Within PBE, TiSiO4 [Cmmm] (+2.4% uniaxial strain along [100]) is found to have an elastic strain energy of 6.089 meV/atom and a σ_uniaxial (tensile > 0) of 8.876 GPa.
Within PBE, La2TeO6 [R-3] (remark: doubtful) is found to have a theoretical Eg of 3.48 eV. As measured, La2TeO6 (P212121) has an optical gap of 4.3 eV (roughly, at an unstated temperature, from a diffuse-reflectance Tauc plot, on a powder).
Within PBE, Ca5Ni9P7 [P-6] is found to have a net magnetic moment μ of 0.00 μB/atom.
Within PBEsol, ordered Ga0.5Al0.5As [P3m1] is found to have a theoretical Eg of 0.81 eV.
Fe2Co3Ag3 [P4mm] (+1.5% uniaxial strain along [001]) was studied in PBEsol, where its cell volume per atom equals 13.2 Å³ per atom.
LaLuO3 [C2/m] was studied in r2SCAN, where its cell volume per atom equals 14.7 Å³ per atom.
SiGe [P3m1] (-0.5% uniaxial strain along [1-100]) was studied in PET-OMAD-S (machine-learned potential) (remark: without LO-TO splitting), where its highest Γ-point phonon frequency equals 460 cm^-1. Experiment gives Si0.5Ge0.5 (diamond-type random alloy, Fd-3m) a highest zone-centre phonon of 490 cm⁻¹ (film, 300 K, Raman scattering).
Hf3Zr2C2N3 [Cm] (+3% biaxial strain in the (100) plane) was studied in PET-OMAD-S (machine-learned potential), where its cell volume per atom equals 12.4 Å³ per atom.